Calculated properties

Li₂RuTeO₆ [Pnn2]
functional: r2SCAN
formation energy: -1.5 eV per atom

Bi₂Cu₂ZrO₄Se₂ [I4/mmm]
functional: r2SCAN
formation energy: -1.5 eV per atom

MgFeP2O7 [P-1]
functional: r²SCAN+U
formation energy: -2.5 eV per atom

Am₂O₂S [P-3m1]
functional: r2SCAN
formation energy: -2.9 eV per atom

Sr₆PdAu₅ [Cmmm]
functional: r2SCAN
formation energy: -0.7 eV per atom

Rh₂IrPd [R-3m]
functional: r2SCAN
formation energy: 0.0 eV per atom

Cs2Cu(SeO3)2 [C2/m]
functional: r2SCAN
formation energy: -1.2 eV per atom

Ti₃CoPt₂ [P4/mmm]
functional: r2SCAN
formation energy: -0.8 eV per atom

CaCuIn₅ [P4/mmm]
functional: r2SCAN
formation energy: -0.3 eV per atom

K₄SmHo₃Se₈ [R-3m]
functional: r²SCAN+rVV10
formation energy: -2.1 eV per atom

BaHfSe3 [P-1]
functional: r²SCAN+rVV10
formation energy: -1.9 eV per atom

Zr₂Cu₄GaAl [P-3m1]
functional: r2SCAN
formation energy: -0.4 eV per atom

CdSn₅Br₁₂ [C2/m]
functional: r²SCAN+rVV10
formation energy: -0.8 eV per atom

MgPtZn4 [F-43m]
functional: r2SCAN
formation energy: -0.4 eV per atom

Ca₂AgO₂(AsO₄) [Cmc2₁]
functional: r2SCAN
formation energy: -1.9 eV per atom

CaSi [P2₁2₁2₁]
functional: r2SCAN
formation energy: -0.5 eV per atom
measured: CaSi (Cmcm): formation enthalpy = -99.2 kJ/mol (give or take 0.023, at 298 K, from vapour pressures by Knudsen effusion)

Sc₆ZnAs₂ [P-62m]
functional: r2SCAN
formation energy: -0.8 eV per atom

Zr2IrAu [P4/mmm]
functional: r2SCAN
formation energy: -0.7 eV per atom

NaCoHP₂O₇ [P1]
functional: r²SCAN+U
formation energy: -2.2 eV per atom

C₇H₁₄F₃O₃STe₂ [P-1]
functional: r²SCAN+rVV10
formation energy: -0.5 eV per atom

Rh₂CuGa [Fm-3m]
functional: r2SCAN
formation energy: -0.4 eV per atom

Sr₂ZnGaN [P2₁/m]
functional: r2SCAN
formation energy: -0.5 eV per atom

TiAu₉ [C2/m]
functional: r2SCAN
formation energy: -0.1 eV per atom

La₂AgO₄ [I4/mmm]
functional: r2SCAN
formation energy: -2.7 eV per atom